First-principles data

Q: What does r2SCAN+rVV10 give for Cs2Sn(OH)6 (R-3)?
A: The volume is 12.5 A^3/atom.

Task: estimate the DFT (PBE) result for ZrVAs (I4/mmm).
Answer: calculated band gap 0.00 eV

Q: What does DFT (r2SCAN) give for BeSc3Si5 (P-62m)?
A: The volume is 16.0 A^3/atom.

Task: estimate the DFT (r2SCAN) result for GdPd2S (Cmcm).
Answer: shear elastic modulus 28 GPa and E 76 GPa

Q: What does DFT (PBE) give for Fe2CoRh (P4/mmm)?
A: The net magnetization is 2.17 Bohr magnetons per atom.

Q: What does DFT (r2SCAN) give for Co2Ni5Si (I4/mmm)?
A: The volume is 10.5 A^3/atom.

Task: estimate the r2SCAN+rVV10 result for LuSeBr (Pmmn).
Answer: net magnetization 0.00 Bohr magnetons per atom

Task: estimate the r2SCAN+rVV10 result for 2H-Te2W.
Answer: crystal density 9.46 g/cm^3 and cohesive energy 4.55 eV atom⁻¹
In the lab, Te2W (Pmn21) shows a density of 9.43 g/cm³.

Q: What does hybrid DFT (HSE06) give for BiI (P21/m)?
A: The calculated band gap is 1.47 eV.
Measurements on BiI (C2/m) find a band gap of 0.14 eV (ARPES on cleaved).

Task: estimate the DFT (r2SCAN) result for CrS3Th (P2_1/m).
Answer: largest atom-resolved magnetic moment 3.30 Bohr magnetons, saturation magnetization 0.00 T and energy by which FM order is favored over the best competing order -30 meV per magnetic atom

Task: estimate the r2SCAN+rVV10 result for spinel LiO4V2.
Answer: formation enthalpy -2.65 eV atom⁻¹

Q: What does hybrid DFT (HSE06) give for NaNbSe2 (P63/mmc)?
A: The calculated lowest direct bandgap is 1.47 eV.

Task: estimate the DFT (r2SCAN) result for MnGeO3 (Pnma).
Answer: crystal density 6.05 g/cm^3, decomposition energy (negative if stable) 76 meV atom⁻¹ and cohesive energy 4.94 eV atom⁻¹
In experiments on MnGeO3 (orthopyroxene, Pbca), the density is 4.777 g/cm³ (calculated from lattice constants, X-ray diffraction).

Task: estimate the DFT (r2SCAN) result for Cs4Ni3O8Pt (Amm2).
Answer: crystal density 4.74 g/cm^3, decomposition energy (negative if stable) 19 meV atom⁻¹ and cohesive energy 4.07 eV atom⁻¹

Q: What does r2SCAN+D4 give for CCl4 (Cmcm)?
A: The formation enthalpy is -0.29 eV atom⁻¹.

Task: estimate the r2SCAN+rVV10 result for CdNa2Se4Sn (I-4).
Answer: crystal density 4.17 g/cm^3, decomposition energy (negative if stable) 34 meV atom⁻¹ and cohesive energy 3.09 eV atom⁻¹

Task: estimate the DFT (r2SCAN) result for N7Na7Re2 (P1).
Answer: net magnetization 0.00 Bohr magnetons per atom

Q: What does DFT (r2SCAN) give for BGa2H12Li3 (C2)?
A: The volume is 10.9 A^3/atom.

Task: estimate the DFT (r2SCAN) result for YHfTaO6 (Cc).
Answer: volume 12.3 A^3/atom

Q: What does HSE06, on r2SCAN+rVV10's cells give for Fr2SeBr6 (Fm-3m)?
A: The rate of change of the HSE06 band gap with pressure is -173.7 meV per GPa.

Q: What does r2SCAN+rVV10 give for Rb3TlO3 (C2/m)?
A: The volume is 22.1 A^3/atom.

Q: What does r2SCAN+rVV10 give for Ge2MgO6Pb (C2/c)?
A: The volume is 12.6 A^3/atom.

Q: What does r2SCAN+rVV10 give for SbSe2Tl (P2_1/m)?
A: The calculated band gap is 0.81 eV.
Measurements on SbSe2Tl (monoclinic, P21) find a band gap of 0.82 eV (single crystal).

Q: What does DFT (r2SCAN) give for NbO4V (Cmmm)?
A: The formation enthalpy is -2.79 eV atom⁻¹.

Task: estimate the harmonic phonons (r2SCAN+U+rVV10, with PBEsol+U's Born charges) result for CoB2O3F2 (Cmc21).
Answer: r2SCAN+U frequency of the lowest zone-center optical mode (imaginary reported as negative) 76 cm^-1, r2SCAN+U maximum zone-center phonon frequency without the nonanalytic correction 1131 cm^-1, r2SCAN+U frequency of the lowest cell-doubling zone-boundary phonon (imaginary modes listed as negative) 46 cm^-1, lowest phonon frequency ω_min in r2SCAN+U (negative if imaginary, otherwise set to 0) 0 cm^-1, maximum phonon frequency ω_max calculated with r²SCAN+U 1203 cm^-1 and average vibrational frequency from r2SCAN with a Hubbard U correction 563 cm^-1

Task: estimate the rev-vdW-DF2 result for cubic CZr2.
Answer: crystal density 6.27 g/cm^3, decomposition energy (negative if stable) 1 meV atom⁻¹ and DOS at the Fermi level 0.28 per eV per atom

Q: What does hybrid DFT (HSE06) give for BNaO3Zn (C2/c)?
A: The net magnetization is 0.00 Bohr magnetons per atom.

Q: What does HSEsol give for Li2PdCl4 (C2/m)?
A: The calculated band gap is 2.45 eV.

Task: estimate the r2SCAN+rVV10 result for Heusler Ru2SiTi.
Answer: net magnetization 0.00 Bohr magnetons per atom

Task: estimate the r2SCAN+rVV10 result for Cl4O4PbU2 (P2/m).
Answer: formation enthalpy -2.62 eV atom⁻¹

Q: What does DFT (PBE) give for Cl6CsLuRa (Pc)?
A: The volume is 35.5 A^3/atom.

Q: What does DFT (r2SCAN) give for CdO6Pb2W (R3)?
A: The volume is 14.2 A^3/atom.